Computed values

Na<sub>2</sub>O (P6<sub>3</sub>/mmc, No. 194)
functional: MACE-MPA-0 (machine-learned potential)
remark: doubtful: it relaxed to a cell whose proportions differ from the given one's by over 8%
E<sub>f</sub>: -1.18 eV per atom
lab value: Na2O (Fm-3m): formation enthalpy -414.22 kJ/mol (298.15 K)

ordered CdS<sub>0.75</sub>Te<sub>0.25</sub> (Pm, No. 6)
functional: DFT (r2SCAN)
E<sub>f</sub>: -0.73 eV per atom

Se<sub>6</sub>SnTi<sub>2</sub> (C2/m, No. 12)
functional: r2SCAN-L
remark: doubtful: it includes the strain energy of another functional's geometry
E<sub>f</sub>: -0.92 eV per atom

scheelite-type O<sub>4</sub>PbW
functional: DFT (PBEsol)
E<sub>f</sub>: -1.95 eV per atom
lab value: formation enthalpy -1121 kJ/mol, or -1.937 eV/atom (298 K, Kubaschewski's thermochemical tables)